Simulation summary

Q: What does HSE06 hybrid DFT give for Pb₂CdZnSe₄ (lead cadmium zinc selenide) [Pm, no. 6] (at 0.5 GPa)?
A: The calculated electronic band gap is 1.83 eV.

Q: What does r²SCAN0 give for corundum-type indium(III) oxide [R3̄c, no. 167] (sheared by +2.25% between the [0001] and [11̄00] axes)?
A: The calculated electronic band gap is 3.87 eV.
In the lab, unstrained In2O3 (corundum type, R-3c) shows a band gap of 3.0 eV (approximate).

Q: What does DFT-LDA give for Pd2Si [Fm-3m]?
A: The calculated electronic band gap is 0.00 eV.
Experiment gives Pd2Si (P-62m) a band gap of 0 eV (a metal, no gap).

Q: What does HSE06 hybrid DFT give for Hg₂SnS₂Te [I4/mmm, no. 139] (at 1.5 GPa)?
A: The calculated electronic band gap is 0.00 eV.

Q: What does r2SCAN meta-GGA give for Au₂AlAsSe₄ [I4̄, no. 82]?
A: The calculated electronic band gap is 0.93 eV.

Q: What does HSE06 hybrid DFT give for Hf₅WZn₂ intermetallic [I4/mmm, no. 139]?
A: The calculated electronic band gap is 0.00 eV.

Task: estimate the GGA-PBEsol result for MoCu [Pmma].
Answer: calculated electronic band gap 0.00 eV

Q: What does HSEsol give for K₂SiBr₆ [I4/m, no. 87]?
A: The calculated electronic band gap is 2.93 eV.

Q: What does GGA-PBEsol give for ordered MgS₀.₅Se₀.₅ [Pmmn, no. 59]?
A: The calculated electronic band gap is 1.90 eV.

Q: What does DFT-LDA give for C₂Cl₂FNS [P2₁2₁2₁, no. 19] ((001) plane strained biaxially by +3.6%)?
A: The calculated electronic band gap is 3.66 eV.

Task: estimate the HSE12s result for CaCu₂Te₂ (calcium copper telluride) [P3̄m1, no. 164].
Answer: calculated electronic band gap 2.02 eV

Task: estimate the HSE06 hybrid DFT result for TaSn2PtS8 [P3m1] (on the lattice of TaSn2PtSe8).
Answer: calculated electronic band gap 0.00 eV

Task: estimate the GGA-PBEsol result for In₄AlP₄Sb [Imm2, no. 44] (at 4 GPa).
Answer: calculated electronic band gap 0.53 eV

Task: estimate the GGA-PBEsol result for Sc2LiCu2 [I4/mmm] (on the lattice of Sc2PtCu2).
Answer: calculated electronic band gap 0.00 eV

Task: estimate the HSE12 result for AgVF₆ (silver vanadium fluoride) [R3̄, no. 148].
Answer: calculated electronic band gap 3.18 eV

Task: estimate the mBEEF result for RbSeO4 [P-1].
Answer: calculated electronic band gap 4.01 eV

Task: estimate the r2SCAN meta-GGA result for Pb₂Si₅C [P3m1, no. 156].
Answer: calculated electronic band gap 0.00 eV

Task: estimate the GGA-PBEsol result for W₂MoCo₂Ni₇ intermetallic [C2/m, no. 12] (-4.5% (010) biaxial strain, out-of-plane dimension fixed).
Answer: calculated electronic band gap 0.00 eV

Task: estimate the HSE06 hybrid DFT result for Sm₂Ir₃PdSi₄ (samarium iridium palladium silicide) [P4̄m2, no. 115].
Answer: calculated electronic band gap 0.00 eV

Q: What does HSE06@PBE give for potassium hexabromoplatinate (K₂PtBr₆) [P4/mnc, no. 128]?
A: The calculated electronic band gap is 2.38 eV.

Q: What does r2SCAN meta-GGA give for ordered Hf₀.₂₅Ti₀.₇₅O₂ [C2/m, no. 12]?
A: The calculated electronic band gap is 2.34 eV.

Q: What does HSE03 give for ordered Ge₀.₈₇₅Si₀.₁₂₅ [P4̄m2, no. 115] (uniaxial [100] strain of -1%)?
A: The calculated electronic band gap is 0.65 eV.

Task: estimate the B1WC result for Rb4ZnCdGeSn [Cm] (Cm order with 50% unlike pairs).
Answer: calculated electronic band gap 1.02 eV

Task: estimate the OFR2 result for MgRuIn intermetallic [Amm2, no. 38] ((001) plane strained biaxially by -1.2%).
Answer: calculated electronic band gap 0.00 eV

Task: estimate the HSE06 hybrid DFT result for Zr₄PtIn₂Ga intermetallic [P4/mmm, no. 123].
Answer: calculated electronic band gap 0.00 eV

Q: What does DFT-LDA give for B20 nickel monosilicide [P2₁3, no. 198] (sheared by +4.5% between the [001] and [110] axes)?
A: The calculated electronic band gap is 0.00 eV.
In the lab, unstrained NiSi (Pnma) shows a band gap of 0 eV (metallic, no gap).

Task: estimate the HSE06 hybrid DFT result for Sc4InY2Sb7 [R-3m] (at 4.5 GPa).
Answer: calculated electronic band gap 0.00 eV

Q: What does MS-B86bl give for PbMgSe₂ (lead magnesium selenide) [P4/mmm, no. 123]?
A: The calculated electronic band gap is 0.00 eV.

Task: estimate the HISS result for Au₄In₃Sn₃ intermetallic [P2/c, no. 13].
Answer: calculated electronic band gap 0.00 eV

Q: What does DD-r²SCANH give for carbon dioxide (CO₂) [P4₂/mnm, no. 136]?
A: The calculated electronic band gap is 11.78 eV.

Task: estimate the GGA-PBEsol result for YCoGa₅ intermetallic [P4/mmm, no. 123].
Answer: calculated electronic band gap 0.00 eV
In the lab, it shows a band gap of 0 eV (a metal, no gap).

Q: What does HSE06 hybrid DFT give for Nb5Ge3 [I4/mcm] (at 15 GPa)?
A: The calculated electronic band gap is 0.00 eV.
In the lab, Nb5Ge3 (I4/mcm) at ambient pressure shows a band gap of 0 eV (a metal, no gap).